DFT results

silver gallium telluride (AgGaTe2) in No. 122, under uniaxial strain of +1% in the [110] direction by CAM-B3LYP => calculated bandgap 3.43 eV; vs experiment: unstrained AgGaTe2 (chalcopyrite, I-42d): band gap = 1.35 eV
Co7 Ni5 in No. 25, under uniaxial strain of +3% in the [001] direction, other dimensions fixed by HSE06 (remark: doubtful: the cell isn't fully relaxed) => calculated bandgap 0.00 eV
Pu1 Ru2 Si2 in No. 69, (001)-plane biaxial strain: +2.4% by MVS (remark: not the ground state) => total magnetic moment per atom 0.00 Bohr magnetons per atom
P6 Re3 Sb2 W1 in No. 8 by HSE06 (remark: doubtful: it includes the strain energy of another functional's geometry) => E_f -0.13 eV per atom
Cu1 W9 in No. 65 by GAM => volume 15.6 Å3/atom
Co5 Mo1 Pt6 in No. 71, external pressure of 2 GPa by PBEsol => longest center-to-vertex distance in the Mo coordination polyhedron 2.668 Å, volumetric strain -0.746 %
Ba1 Fe1 O6 Rh1 in No. 149 by r2SCAN (remark: doubtful) => single-crystal elastic constant C44 34.46 GPa, Poisson's ratio (Hill) 0.332, aggregate compressional wave velocity VP 5.579 km/s, vt (polycrystal) 2.799 km/s, Debye temperature from elastic constants 386.1 K
H2 O6 P2 Zr1 in No. 164 by LDA => volume 12.0 Å3/atom; vs experiment: volume = 12.89 Å³/atom (diffraction)